When Hf<sub>4</sub>Au<sub>2</sub>AlIn (space group P4/mmm) (periodic 1/1 multilayer) is calculated with rVV10 (remark: doubtful: it includes the strain energy of another functional's geometry), the formation enthalpy is -0.31 eV per atom.
We ran SCAN on TaMo3 (space group Fm-3m) and found that its electronic density of states near the Fermi level (within about 0.4 eV) is 0.481 states/eV per atom.
When a sheet of GaAlSeS (two layers, parallel, Se over S) is calculated with HSE06+D3, the lattice constant a is 3.662 Å, the average nearest-neighbour interatomic distance is 2.385 Å, the thickness excluding van der Waals radii is 13.31 Å and the center-to-center interlayer distance is 8.626 Å.
When La<sub>2</sub>Ir<sub>2</sub>Zn (space group Immm) is calculated with DFT (r2SCAN), the cell volume per atom is 22.0 Å³ per atom.
As measured, AgBr (Fm-3m) has a formation enthalpy of -100.4 kJ/mol (298.15 K). We ran DFT (LDA) on B1 silver(I) bromide and found that its formation enthalpy is -0.51 eV per atom.
We ran mBJ on KInO2 (space group P63/mmc) and found that its electron effective mass m* is 0.44 mₑ.
When Hf<sub>2</sub>RuRh (space group P4/mmm) (periodic 3/3 multilayer) is calculated with DFT-PBEsol, the cell volume per atom is 16.8 Å³ per atom.
When Cs<sub>2</sub>Au<sub>2</sub>TeSe (space group Amm2) (periodic 1/1 multilayer) is calculated with DFT-PBEsol, the electron effective mass m* is 0.38 mₑ.
When TiNb (space group P-6m2) (periodic 1/1 multilayer) is calculated with MS-B86bl, the electronic density of states near the Fermi level (within about 0.4 eV) is 1.335 states/eV per atom.
When YCu<sub>3</sub>P<sub>2</sub> (space group P-3m1) is calculated with PET-MAD-S 1.6 (machine-learned potential), the cell volume per atom is 14.8 Å³ per atom.
We ran rev-vdW-DF2 on a sheet of HfSSe (remark: doubtful) and found that its E<sub>vac</sub> − E<sub>VBM</sub> is 5.97 eV.
We ran hybrid DFT (HSE06) on ordered TaSi<sub>0.5</sub>Ge<sub>1.5</sub> (space group Amm2) and found that its formation enthalpy is -0.27 eV per atom.
We ran DFT-PBEsol on MgZnSi (space group P42/mmc) (1 + 1 superlattice) and found that its incompressibility is 65 GPa.
When Fe2ZnSi (space group P4/mmm) is calculated with DFT-PBEsol, the cell volume per atom is 11.0 Å³ per atom.
When CrCoGe (space group P63/mmc) is calculated with WC, the electronic density of states near the Fermi level (within about 0.4 eV) is 1.066 states/eV per atom, the spin polarisation in the vicinity of the Fermi level is 26.89 % and the highest spin magnetic moment among all atomic sites is 1.520 μB.
When ordered Fe<sub>2</sub>In<sub>0.5</sub>Ga<sub>0.5</sub> (space group P-3m1) (periodic 1/1 multilayer) is calculated with DFT (LDA), the second-order elastic constant C<sub>13</sub> is 113.0 GPa, the second-order elastic constant C<sub>33</sub> is 273.2 GPa, the second-order elastic constant C<sub>44</sub> is 62.39 GPa, the highest spin magnetic moment among all atomic sites is 2.165 μB, the MAE per atom (> 0 for easy axis) is -0.060 meV/atom and the magnetocrystalline anisotropy energy density (positive for an easy axis) is -0.769 MJ/m³.
When a sheet of ErHCl is calculated with rVV10, the net magnetization is 0.88 Bohr magnetons per atom.
We ran DFT-PBEsol on ordered AlSb<sub>0.5</sub>As<sub>0.5</sub> (space group Cmmm) (periodic 1/1 multilayer) and found that its empirically predicted hardness H<sub>V</sub> is 3.102 GPa, its longitudinal wave velocity of the polycrystalline aggregate is 4.678 km/s, its transverse acoustic velocity v<sub>T</sub> in polycrystalline form is 2.318 km/s and its Debye temperature derived from elastic moduli is 257.5 K.
When Hg2SnGeAs4 (space group I-4) is calculated with DFT (r2SCAN), the cell volume per atom is 27.0 Å³ per atom.
We ran WC on Ta<sub>3</sub>Zn (space group Pm-3n) (remark: doubtful: it includes the strain energy of another functional's geometry) and found that its formation enthalpy is 0.07 eV per atom.
When MgHf<sub>2</sub>In (space group P4/mmm) is calculated with DFT (r2SCAN), the formation enthalpy is -0.10 eV per atom.
When Os<sub>2</sub>MnCoSn<sub>8</sub> (space group P422) (periodic 1/1 multilayer) is calculated with MS-PBEl, the electronic density of states near the Fermi level (within about 0.4 eV) is 0.513 states/eV per atom, the spin polarisation in the vicinity of the Fermi level is -22.81 % and the highest spin magnetic moment among all atomic sites is 3.216 μB.
We ran OFR2 on Cu5Au5Sn2 (space group P2) (1 + 1 superlattice) and found that its electronic density of states near the Fermi level (within about 0.4 eV) is 0.293 states/eV per atom.
We ran hybrid DFT (HSE06) on Pb<sub>2</sub>Sn<sub>4</sub>S<sub>4</sub>TeSe (space group Cm) (periodic 1/1 multilayer) and found that its calculated band gap is 1.24 eV.
When TaTi (space group Pm-3m) (periodic 1/1 multilayer) is calculated with DFT (LDA), the cell volume per atom is 16.3 Å³ per atom.
We ran MN12-SX on Pd<sub>2</sub>NiPtSi<sub>2</sub> (space group P-4m2) (periodic 1/1 multilayer) and found that its calculated band gap is 0.00 eV.
In experiments on InSe (phase not stated), the band gap is 1.23 eV (single crystal, 298 K, indirect). We ran PBEsol+D3(BJ) on indium monoselenide (InSe) (space group Pnnm) and found that its calculated band gap is 0.83 eV.
We ran MACE-MPA-0 (machine-learned potential) on Lu2NiIrAl4 (space group C2/m, no. 12) (2 + 2 superlattice) and found that its cell volume per atom is 17.6 Å³ per atom.
We ran PET-OMat-S (machine-learned potential) on HfZrNi<sub>2</sub>Cu<sub>2</sub>Al<sub>2</sub> (space group P3m1) (periodic 1/1 multilayer) and found that its incompressibility is 135 GPa.
When Zr<sub>8</sub>Rh<sub>2</sub>FeNi (space group P42<sub>1</sub>2) (periodic 2/2 multilayer) is calculated with DFT (r2SCAN), the electronic density of states near the Fermi level (within about 0.4 eV) is 1.116 states/eV per atom.
We ran TPSS on Al<sub>2</sub>SeSBrCl (space group Pm) (periodic 2/2 multilayer) and found that its directionally averaged hole effective mass (harmonic mean) is 1.147 mₑ and its median photon energy hν for optical transitions is 7.497 eV.
In the lab, MnTe (P63/mmc) shows a volume of 25.08 Å³/atom (diffraction). When manganese(II) telluride (MnTe) (space group Fm-3m) is calculated with PET-OMat-S (machine-learned potential) (remark: not the ground state), the cell volume per atom is 23.9 Å³ per atom.